Simulation summary

La₃YSc₄Sb₄ (No. 107) by r²SCAN → a-axis lattice constant 6.311 Å, c-axis length 16.87 Å, theoretical density 5.795 g/cc, average nearest-neighbour interatomic distance 3.128 Å, d_min(Sc–first shell) 3.053 Å, longest Sc bond length in the first coordination shell 3.158 Å
NaAgS (F-43m) by HSE → a-axis lattice constant 6.301 Å, theoretical density 4.326 g/cc, average nearest-neighbour interatomic distance 2.728 Å
KBr (potassium bromide) (No. 63) by r²SCAN → a-axis lattice constant 5.620 Å, b 9.736 Å, c-axis length 6.557 Å, theoretical density 2.203 g/cc, average nearest-neighbour interatomic distance 3.245 Å, average bond length from Br to its 5 closest atoms 3.258 Å; vs expt.: KBr (rocksalt, Fm-3m): density 2.75 g/cm³
Hf₂TiN (No. 71) by GGA-PBEsol → a-axis lattice constant 3.238 Å, b 4.075 Å, c-axis length 9.632 Å, theoretical density 10.95 g/cc, average nearest-neighbour interatomic distance 2.123 Å
LiYI₄ (No. 12) by HSE06+D3 → a-axis lattice constant 16.07 Å, b 4.324 Å, c-axis length 7.425 Å, theoretical density 4.378 g/cc, average nearest-neighbour interatomic distance 2.998 Å, β (conventional cell) 117.4 °
Cr₂InB₂ (No. 65), [010] axis strained uniaxially by +4.5% by r²SCAN → a-axis lattice constant 2.902 Å, b 13.01 Å, c-axis length 2.907 Å, theoretical density 7.277 g/cc, average nearest-neighbour interatomic distance 2.112 Å, d_min(In–first shell) 2.768 Å
Zr₂As (No. 139), external pressure of 4 GPa by r²SCAN → a-axis lattice constant 3.904 Å, c-axis length 15.08 Å, theoretical density 7.438 g/cc, average nearest-neighbour interatomic distance 2.755 Å, d_min(As–first shell) 2.753 Å, longest As bond length in the first coordination shell 2.856 Å
RuCuAl₄ (No. 166) by r²SCAN → a-axis lattice constant 4.083 Å, c-axis length 20.31 Å, theoretical density 4.630 g/cc, average nearest-neighbour interatomic distance 2.501 Å
Ni5SiAs (P4/mmm), -1% uniaxial strain along [001] by r²SCAN → a-axis lattice constant 3.599 Å, c-axis length 6.246 Å, theoretical density 8.139 g/cc, average nearest-neighbour interatomic distance 2.364 Å, d_min(Ni–first shell) 2.339 Å, longest Ni bond length in the first coordination shell 2.545 Å
Cu₂InAlS₄ (No. 121), [001] axis strained uniaxially by -1.5% by HSE → a-axis lattice constant 5.455 Å, c-axis length 10.71 Å, theoretical density 4.141 g/cc, average nearest-neighbour interatomic distance 2.309 Å, d_min(S–first shell) 2.267 Å, longest S bond length in the first coordination shell 2.479 Å
KNa₂TlBrCl₃ (No. 6), under biaxial strain of -3% in the (001) plane by HSE → a-axis lattice constant 7.213 Å, b 4.168 Å, c-axis length 7.771 Å, theoretical density 3.553 g/cc, average nearest-neighbour interatomic distance 2.929 Å, d_min(Br–first shell) 2.958 Å
Pb₅S₂Se₂Te (No. 160) by r²SCAN → a-axis lattice constant 4.361 Å, c-axis length 53.36 Å, theoretical density 7.854 g/cc, average nearest-neighbour interatomic distance 3.059 Å
Sc₂NS (No. 194) by r²SCAN → a-axis lattice constant 3.361 Å, c-axis length 11.74 Å, theoretical density 3.934 g/cc, average nearest-neighbour interatomic distance 2.359 Å
LaTaSi₃ (No. 194) by r²SCAN → a-axis lattice constant 6.210 Å, c-axis length 5.804 Å, theoretical density 6.923 g/cc, average nearest-neighbour interatomic distance 2.600 Å
rock-salt PbSe (Fm-3m) by HSE → a-axis lattice constant 6.171 Å, theoretical density 8.087 g/cc, average nearest-neighbour interatomic distance 3.086 Å, d_min(Pb–first shell) 3.086 Å, longest Pb bond length in the first coordination shell 3.086 Å; vs expt.: a = 6.124 Å, density 8.3 g/cm³ (rock salt, 300 K)
MoV₂S₆ (No. 148), [112̄0] axis strained uniaxially by +0.8% by rVV10 → a-axis lattice constant 5.612 Å, c-axis length 17.65 Å, theoretical density 4.020 g/cc, average nearest-neighbour interatomic distance 2.384 Å, d_min(Mo–first shell) 2.435 Å, longest Mo bond length in the first coordination shell 2.439 Å
CdI2-type hafnium(IV) selenide, external pressure of 1 GPa by r2SCAN+D3(BJ) → a-axis lattice constant 3.732 Å, c-axis length 6.084 Å, theoretical density 7.612 g/cc, average nearest-neighbour interatomic distance 2.660 Å, mean Se-site bond distance (CN = 3) 2.660 Å; vs expt.: HfSe2 (P-3m1) at ambient pressure: density 7.46 g/cm³; HfSe2 (hexagonal, P-3m1) at ambient pressure: a = 3.75 Å
Ta₂CoAl₃ (No. 166) by r²SCAN → a-axis lattice constant 5.062 Å, c-axis length 11.78 Å, theoretical density 9.560 g/cc, average nearest-neighbour interatomic distance 2.592 Å
CH₃Cl (No. 36), external pressure of 1.5 GPa by HSE06+D3 → a-axis lattice constant 6.087 Å, b 4.862 Å, c-axis length 7.250 Å, theoretical density 1.563 g/cc, average nearest-neighbour interatomic distance 1.222 Å, d_min(Cl–first shell) 1.770 Å
Rb₃TeF (No. 221) by r²SCAN → a-axis lattice constant 5.523 Å, theoretical density 3.971 g/cc, average nearest-neighbour interatomic distance 2.990 Å, average bond length from Rb to its 2 closest atoms 2.762 Å
AgAl₄ (No. 166) by r²SCAN → a-axis lattice constant 2.873 Å, c-axis length 33.97 Å, theoretical density 4.426 g/cc, average nearest-neighbour interatomic distance 2.804 Å, d_min(Ag–first shell) 2.814 Å, longest Ag bond length in the first coordination shell 2.873 Å
MgZnCl2 (C2/m) by HSE → a-axis lattice constant 6.256 Å, b 3.612 Å, c-axis length 10.68 Å, theoretical density 2.253 g/cc, average nearest-neighbour interatomic distance 2.776 Å, average bond length from Zn to its 12 closest atoms 4.001 Å
Ga₃AlAs₂Sb₂ (No. 156) by r²SCAN → a-axis lattice constant 4.164 Å, c-axis length 13.73 Å, theoretical density 5.070 g/cc, average nearest-neighbour interatomic distance 2.525 Å
VWCN (No. 156), [112̄0] axis strained uniaxially by +0.8% by r²SCAN → a-axis lattice constant 2.839 Å, c-axis length 5.483 Å, theoretical density 11.25 g/cc, average nearest-neighbour interatomic distance 2.126 Å, d_min(N–first shell) 2.131 Å, longest N bond length in the first coordination shell 2.158 Å